With r2SCAN+rVV10, we obtain for CuAu2F8 [P-1] a C45 of 2.3 GPa, a C46 of 4.4 GPa and a C56 of 7.8 GPa. With DFT-r2SCAN, we obtain for ScTi2AlN [P4/mmm, tetragonal] a volume-specific absorption cross-section σ_abs/V of a small sphere in H₂O (400–700 nm) of 12 μm²/μm³ and a volume-specific absorption cross-section σ_abs/V of a small sphere in H₂O (700–1350 nm) of 5.6 μm²/μm³. With r2SCAN shifted to the HSE06 gap, we obtain for Na3LiCe2S6 [C2/m] a computed offset of the absorption onset above the band gap of 0.12 eV, a direct absorption edge (α = 10 μm⁻¹) of 2.67 eV, a direct absorption coefficient at 589 nm of 0.00 per μm and an ideal solar cell efficiency for a 0.5 μm thick absorber with direct absorption only of 10.7 %. Calculations on Na2Fe(HPO3)2 [Pnma, orthorhombic] with r2SCAN+U yield a net magnetization of 0.00 Bohr magnetons per atom. Calculations on CaIr2Si2 [I4/mmm, tetragonal] with DFT-r2SCAN yield a NN Ir–Si separation of 2.39 Å and a NN Ca–Si separation of 3.15 Å. With DFT-HSE06, we obtain for Tl3Ce2MnS6 [C2/m, monoclinic] a computed smallest direct band-gap energy Eg,dir of 0.37 eV. With DFT-r2SCAN, we obtain for PrMn4Al8 [I4/mmm, tetragonal] a max. spin moment in a sphere (excl. 4f moments) of 2.89 μ_B and an energy by which the best altermagnetic configuration is favored over the best non-altermagnetic one of -56 meV per magnetic atom. With r2SCAN+U, we obtain for NiTeO4 [Imma, orthorhombic] an elastic shear modulus of 50.2 GPa, a Young's modulus of elasticity of 126 GPa, a Poisson ratio of 0.25, a density ρ of 5.29 g cm⁻³, a bulk modulus −V(∂P/∂V) of 78.3 GPa and a universal anisotropy index (5G_V/GR + KV/KR − 6) of 1.4. Calculations on Pr2Al3Ge4 [Cmce, orthorhombic] with DFT-r2SCAN yield a plasma frequency of 3.47 eV, a Fermi velocity vF (rms) of 6.29 ×10⁵ m/s, a λ × ρ0 of 29.0 ×10⁻¹⁶ Ω m², a minimum plasma frequency of 2.13 eV, a highest plasma frequency ωp in any direction of 4.81 eV and a figure of merit ρλ along the optimal transport axis of 18.8 ×10⁻¹⁶ Ω m². Calculations on double perovskite Sr2YbRuO6 with DFT-r2SCAN yield a max. atomic-sphere spin moment ms of 1.57 μ_B and an energy by which the best altermagnetic configuration is favored over the best non-altermagnetic one of -1.1 meV per magnetic atom. Measurements on it find an ordered moment of 2.1 μB (monoclinic ordered double perovskite, for Ru, 2 K, neutron powder diffraction). Calculations on AgPd2Te2 [C2/m] with DFT-r2SCAN yield an electron occupation of the 5p subshell per tellurium atom of 4.2 and an occupied Te 5p band center relative to the Fermi level of -3.69 eV. Calculations on Rh2Pt9Au [P4/mmm, tetragonal] with DFT-r2SCAN yield an electron occupation of the 4d subshell per rhodium atom of 8.1, an occupied Rh 4d band center relative to the Fermi level of -2.74 eV, an electron occupation of the 5d subshell per platinum atom of 8.9, an occupied Pt 5d band center relative to the Fermi level of -3.41 eV, an electron occupation of the 5d subshell per gold atom of 9.6 and an occupied Au 5d band center relative to the Fermi level of -4.48 eV. Calculations on Cs3Rb2PuF9 [P-3m1] with r2SCAN+U yield a m(Pu) of 3.50 μ_B. With DFT-r2SCAN, we obtain for SrAuGa2Al [Imm2, orthorhombic] a C11 of 123 GPa, a C12 of 24.6 GPa, a C13 of 58.2 GPa, a C22 of 123 GPa, a C23 of 58.8 GPa and a C33 of 121 GPa. Calculations on LiGdSi2 [Pnma, orthorhombic] with DFT-r2SCAN yield a μ0M of 1.12 T and a spin polarization of the density of states at the Fermi level of 19 %. Calculations on Ba2Au3ZnBi4 [P-4m2, tetragonal] with r2SCAN+rVV10 yield an electronic density of states at the Fermi level N(EF) of 0.21 per eV per atom.